| compound | space group | functional | result | experiment |
|---|---|---|---|---|
| V<sub>2</sub>WRh<sub>9</sub> | R-3m | r2SCAN | magnetic moment per atom 0.00 Bohr magnetons per atom | - |
| InAlF<sub>4</sub> | P6<sub>2</sub>22 | PBE | magnetic moment per atom 0.00 Bohr magnetons per atom | - |
| ZrI<sub>3</sub> | Pmmn | r2SCAN+rVV10 | density 5.11 g/cm³; energy relative to competing phases -57 meV/atom; cohesive energy of the solid 3.70 eV per atom | ZrI3 (phase not stated): density = 5.18 g/cm³ |
| Cr<sub>2</sub>PoO<sub>6</sub> | C2/c | r2SCAN+rVV10 | formation enthalpy -1.80 eV per atom | - |
| Ba<sub>2</sub>As | P-3m1 | r2SCAN+rVV10 | density 3.67 g/cm³; energy relative to competing phases 75 meV/atom; cohesive energy of the solid 3.57 eV per atom; DOS at E<sub>F</sub> 0.48 per eV per atom | - |
| Os3Sb2As4 | P21/c | r2SCAN | volume per atom 18.6 Å3/atom | - |
| Cs<sub>2</sub>HgSn | Cmcm | r2SCAN+rVV10 | formation enthalpy -0.36 eV per atom | - |
| NaLuSi<sub>2</sub>O<sub>6</sub> | C2/c | PBE | formation enthalpy -2.88 eV per atom | - |
| Rb<sub>3</sub>HSe<sub>2</sub>O<sub>8</sub> | C2/c | r2SCAN+rVV10 | volume per atom 16.5 Å3/atom | Rb3HSe2O8 (C2): volume = 16.71 Å³/atom (4 K, diffraction) |
| double perovskite Ca<sub>2</sub>LuTaO<sub>6</sub> | - | r2SCANh | formation enthalpy -3.50 eV per atom | - |
| (Se<sub>5</sub>S<sub>3</sub>)(Br<sub>2</sub>)<sub>2</sub> | Cm | HSE06 | computed lowest direct bandgap 2.75 eV | - |
| KCa2Tl | Fm-3m | r2SCAN | density 4.08 g/cm³; energy relative to competing phases 156 meV/atom; cohesive energy of the solid 1.95 eV per atom | - |
| LiF | Amm2 | HSE06 | computed E<sub>g</sub> 8.37 eV | LiF (Fm-3m): band gap = 13.6 eV (direct, at zone centre) |
| CaHfN<sub>2</sub> | P4/nmm | HSE06 | volume per atom 15.7 Å3/atom | - |
| Ni<sub>2</sub>FeSbO<sub>6</sub> | R3 | r2SCAN+U | maximum local moment m<sub>max</sub> 3.97 Bohr magnetons; spontaneous magnetization 0.00 T; E(lowest non-FM order) − E(FM) -29 meV per magnetic atom | - |
| double perovskite La<sub>2</sub>MgTiO<sub>6</sub> | - | r2SCAN | density 6.06 g/cm³; energy relative to competing phases -29 meV/atom; cohesive energy of the solid 6.70 eV per atom | - |